Calculated properties

Q: What does HSE06 give for Bi2YO4Cl in #123?
A: The calculated band gap is 2.36 eV.
In the lab, Bi2YO4Cl (P4/mmm) shows a band gap of 2.5 eV (powder, diffuse reflectance).

Task: estimate the HSE06 result for ScBeF5 in #82.
Answer: calculated band gap 9.12 eV

Q: What does HSE06+D3 give for MgYCCl in #164?
A: The calculated band gap is 2.70 eV.

Task: estimate the HSE06 result for PdCsCl3 in #72.
Answer: calculated band gap 3.07 eV

Q: What does HSE06 give for MoVLiO6 in #146?
A: The calculated band gap is 3.80 eV.

Task: estimate the HSE06 result for Sr2SiS4 in P21.
Answer: calculated band gap 4.09 eV
When Sr2SiS4 (monoclinic P21/m) is measured, the band gap is 4.35 eV (powder, diffuse reflectance).

Q: What does HSE06 give for NOF in #19?
A: The calculated band gap is 5.00 eV.

Task: estimate the HSE06 result for Sb2S3 in #11.
Answer: calculated band gap 1.33 eV
As measured, Sb2S3 (orthorhombic, Pnma) has a band gap of 1.72 eV (298 K, direct).

Task: estimate the r2SCAN result for CuPd2Rb3Te2 in #12.
Answer: calculated band gap 0.75 eV

Q: What does HSE06 give for VNa3Te4 in #217?
A: The calculated band gap is 0.82 eV.

Task: estimate the HSE06 result for TaBe4NaO7 in #216.
Answer: calculated band gap 5.77 eV

Q: What does r2SCAN+rVV10 give for HgSeO2F in #2?
A: The calculated band gap is 3.60 eV.

Task: estimate the HSE06 result for ZrCu2Na2S4 in #12.
Answer: calculated band gap 0.84 eV

Task: estimate the HSE06 result for CsCuTeO3 in P21/m.
Answer: calculated band gap 3.54 eV

Q: What does r2SCAN give for TeO3 in #227?
A: The calculated band gap is 1.09 eV.
Experiment gives TeO3 (VF3-type rhombohedral (phase I, beta-TeO3), R-3c) a band gap of 3.25 eV (powder).

Task: estimate the HSE06 result for wurtzite BN.
Answer: calculated band gap 6.53 eV
In the lab, BN (phase not stated) shows a band gap of 6.4 eV (300 K, indirect).

Q: What does r2SCAN+rVV10 give for TlIrLi2H6 in #148?
A: The calculated band gap is 2.35 eV.

Q: What does r2SCAN+rVV10 give for Ta2B2O7(C2O4) in Amm2?
A: The calculated band gap is 3.89 eV.

Task: estimate the DD-r2SCANH with spin-orbit coupling result for WPbBa2O6 in #148.
Answer: calculated band gap 3.26 eV

Task: estimate the HSE06 result for GaCa2SeBr5 in #156.
Answer: calculated band gap 2.25 eV

Task: estimate the G0W0 with spin-orbit coupling result for Li2NaPH2 in #11.
Answer: calculated band gap 3.62 eV

Q: What does r2SCAN give for LiPdCu4 in P4/mmm?
A: The calculated band gap is 0.00 eV.

Q: What does PBE give for YBiSe in P4/nmm?
A: The calculated band gap is 0.00 eV.

Q: What does r2SCAN give for NbYBa2O6 in #225?
A: The calculated band gap is 3.53 eV.
In the lab, NbYBa2O6 (Fm-3m) shows a band gap of 3.8 eV (powder, diffuse reflectance).